DFT results

[GGA-PBEsol] yttrium tantalate [P-4m2]: computed electronic band gap = 2.32 eV [measured: YTaO4 (phase not stated): optical gap 5.1 eV (undoped, absorption and luminescence spectra)]
[N12-SX] Sn2MnTe4 [C2/m], ↑↑ spin arrangement: computed electronic band gap = 0.00 eV
[HSE06] gallium(III) arsenide [P6_3/mmc]: computed electronic band gap = 0.00 eV [measured: GaAs (phase not stated): band gap 1.43 eV (near room temperature)]
[HSE06] AuGe4BiSb4 [P2], at 3 GPa: computed electronic band gap = 0.00 eV
[HSE06] Bi2SbSe4 [Imma]: computed electronic band gap = 0.00 eV
[r²SCAN+D3(BJ)] YAlCl6 [C2]: computed electronic band gap = 5.02 eV
[r²SCAN+rVV10] Au3InSn2 [P4mm], at the lattice parameters of Co3InSn2: computed electronic band gap = 0.00 eV
[DSH] silver tricyanomethanide [Ima2], under an applied pressure of 6 GPa: computed electronic band gap = 5.10 eV
[evGW0@r²SCAN] HfZr3O8 [R-3m]: computed electronic band gap = 5.15 eV
[optB88-vdW] Fe3Ni [Immm], under an applied pressure of 2 GPa: computed electronic band gap = 0.00 eV
[HSE06] UCdO4 [Cmmm]: computed electronic band gap = 3.86 eV
[HSE03] NiCuIr [Imma], under an applied pressure of 4.5 GPa: computed electronic band gap = 0.00 eV
[r²SCAN] Sn6Te5Se [C2/m]: computed electronic band gap = 0.00 eV
[mBEEF] BaAg2 [P6/mmm]: computed electronic band gap = 0.00 eV
[HSE03] CuCl2, sheet, +1.2% uniaxial strain in its plane, at right angles to a shortest lattice vector: computed electronic band gap = 2.19 eV
[HSE03] Ru2Al3 [I4/mmm], at 7.5 GPa: computed electronic band gap = 0.00 eV
[PBEsol+DMFT] Rh2Pt7 [P-31m]: computed electronic band gap = 0.00 eV
[GGA-PBEsol] BaCa4Bi2O2 [Pmm2]: computed electronic band gap = 0.23 eV
[GW (G0W0@r²SCAN)] Ag2InGaS4 [I-42m]: computed electronic band gap = 1.47 eV
[GGA-PBEsol] VCr2B4 [Immm]: computed electronic band gap = 0.00 eV
[MVS] Ga4As3Bi [P-43m]: computed electronic band gap = 0.88 eV
[TM] ScTiSnN [P-6m2]: computed electronic band gap = 0.00 eV
[GGA-PBEsol] CaSnO3 [R-3], -4.5% biaxial strain in the (0001) plane, other dimensions held: computed electronic band gap = 3.74 eV [measured: unstrained CaSnO3 (R-3): band gap 4.4 eV (powder, optical absorption)]
[r²SCAN] NaCdI3 [R-3], (0001) biaxial strain, ε = +2%: computed electronic band gap = 2.80 eV
[HLE17] Au2AlGaSe4 [I-4]: computed electronic band gap = 0.53 eV
[HSE06] ZrPt2Se4Te2 [P3m1]: computed electronic band gap = 0.00 eV
[N12-SX] Na2YSbTe4 [P2/m]: computed electronic band gap = 1.45 eV
[DD-r²SCANH] BiAlO3 [Pcca]: computed electronic band gap = 4.32 eV
[r²SCAN] YNiGe [P6_3/mmc]: computed electronic band gap = 0.00 eV
[HSE06+D3] C8O4Te2 [Pnnm]: computed electronic band gap = 1.63 eV
[DSH] cotunnite (PbCl2) [Pnma], +0.75% shear strain between [010] and [100]: computed electronic band gap = 5.55 eV [measured: unstrained PbCl2 (orthorhombic, Pnma): band gap 4.86 eV (5 K, from n=1 and n=2 excitons, assumed hydrogenic, exciton series)]
[HSE03] S [P21/c]: computed electronic band gap = 3.06 eV [measured: S (Fddd): band gap 2.6 eV (300 K)]